DFT results

We ran MN12-SX on a neutral Al-on-Ga antisite (site 3 of 6) in Ga3AlAs4 (P3m1) (48-atom cell) and found that its calculated widest DOS gap near the Fermi level E_F is 1.492 eV and its calculated occupied-unoccupied gap is 1.492 eV. Experimentally, Ga0.75Al0.25As (alloy, F-43m) has a band gap of 1.81 eV (film, 300 K, direct, reflectivity).

We ran GW (G0W0@r2SCAN) on the tantalum nitride TaN (I41md, No. 109) (remark: doubtful: the k-points may have missed a band edge, or a crossing of bands) and found that its calculated widest DOS gap near the Fermi level E_F is 0.910 eV and its calculated occupied-unoccupied gap is 0.910 eV. When TaN (ε, hexagonal B35) is measured, the band gap is 0 eV (a metal, no gap).

We ran HSE06 on a P dopant on an As site in cesium strontium cadmium arsenide Cs2SrCdAs2 (P-4m2, No. 115) (1/16 substitution) and found that its calculated widest DOS gap near the Fermi level E_F is 1.237 eV and its calculated occupied-unoccupied gap is 1.237 eV.

When F substituting for S in a sheet of In2TeS (1 in 9) is calculated with HSE12, the calculated widest DOS gap near the Fermi level E_F is 1.105 eV, the net magnetic moment of the simulation cell (spin only) is 1 Bohr magnetons and the largest local magnetic moment (spin contribution) is 0.039 Bohr magnetons.

We ran HSE06 on a neutral Ga-on-P antisite defect (site 3 of 3) in Ga8NP7 (R3, No. 146) (32 atoms per supercell) and found that its calculated widest DOS gap near the Fermi level E_F is 0.377 eV and its calculated occupied-unoccupied gap is 0.377 eV.

We ran r2SCAN on a Zn dopant on a Cu site in stannite-type Cu2CdSnS4 (1/8 substitution) and found that its calculated widest DOS gap near the Fermi level E_F is 0.568 eV and its calculated occupied-unoccupied gap is 0.000 eV. Measurements on undoped Cu2CdSnS4 (I-42m) find a band gap of 1.45 eV.

We ran HSE06 on B-Nb2O5 (C2/c, No. 15) and found that its calculated widest DOS gap near the Fermi level E_F is 4.040 eV and its calculated occupied-unoccupied gap is 4.040 eV. When Nb2O5 (phase not stated) is measured, the band gap is 3.49 eV (approximate).

We ran B3LYP on KAuSe (Cmcm) (remark: doubtful: it relaxed to a cell whose proportions differ from the given one's by over 8%) and found that its calculated widest DOS gap near the Fermi level E_F is 2.894 eV and its calculated occupied-unoccupied gap is 2.894 eV.